{"compound": "GaAlSb2", "space_group": "P3m1", "method": "DFT (LDA)", "V/N [A^3/atom]": 28.1}
{"compound": "Cu", "method": "DFT (LDA)", "V/N [A^3/atom]": 10.8, "experiment": "volume = 11.81 Å³/atom (diffraction)"}
{"compound": "ZnGePSb", "space_group": "I212121, orthorhombic", "method": "SevenNet-l3i5 (machine-learned potential)", "V/N [A^3/atom]": 24.5}
{"compound": "β-BiPd", "method": "DFT-PBEsol", "V/N [A^3/atom]": 20.9, "experiment": "volume = 20.90 Å³/atom (diffraction)"}
{"compound": "Fe6Co2PtNi3", "space_group": "Pm", "system": "-1.2% biaxial strain in the (001) plane", "method": "EAM (force field)", "V/N [A^3/atom]": 11.4}
{"compound": "MnPd intermetallic", "space_group": "R-3m, rhombohedral", "method": "DFT-PBE", "remark": "not the ground state", "V/N [A^3/atom]": 15.2, "experiment": "MnPd (P4/mmm): volume = 14.84 Å³/atom (diffraction)"}
{"compound": "HScO2", "space_group": "Pa-3, cubic", "method": "LAK", "V/N [A^3/atom]": 9.0}
{"compound": "CuSbCl2I2", "space_group": "P3m1, trigonal", "system": "external pressure of 3 GPa", "method": "PBE+D3(BJ)", "V/N [A^3/atom]": 25.4}
{"compound": "Ag", "space_group": "Im-3m", "method": "EAM (force field)", "V/N [A^3/atom]": 17.7, "experiment": "Ag (Fm-3m): volume = 17.05 Å³/atom (293 K, diffraction)"}
{"compound": "GaN", "space_group": "P63/mmc", "system": "at 3 GPa", "method": "rev-vdW-DF2", "V/N [A^3/atom]": 14.3, "experiment": "GaN (P63mc) at ambient pressure: volume = 11.52 Å³/atom (diffraction)"}
{"compound": "Fe2Co3Cu3", "space_group": "P-4m2", "method": "SevenNet-0 (machine-learned potential)", "V/N [A^3/atom]": 11.4}
{"compound": "ordered Ta1.5Nb1.5C2N", "space_group": "Pm, monoclinic", "method": "DFT-PBE", "V/N [A^3/atom]": 12.0}
{"compound": "Ca2Mn2N", "space_group": "P4/mmm", "method": "DFT-PBE", "V/N [A^3/atom]": 19.2}
{"compound": "ordered InP0.5As0.5", "space_group": "P-4m2, tetragonal", "method": "GFN1-xTB (tight binding)", "V/N [A^3/atom]": 27.2}
{"compound": "Mo5Ag intermetallic", "space_group": "P2/m, monoclinic", "system": "uniaxial strain ε = +1% along [001]", "method": "EAM (force field)", "V/N [A^3/atom]": 16.2}
{"compound": "BaSnZrNbO6", "space_group": "P4mm", "method": "SevenNet-0 (machine-learned potential)", "V/N [A^3/atom]": 14.7}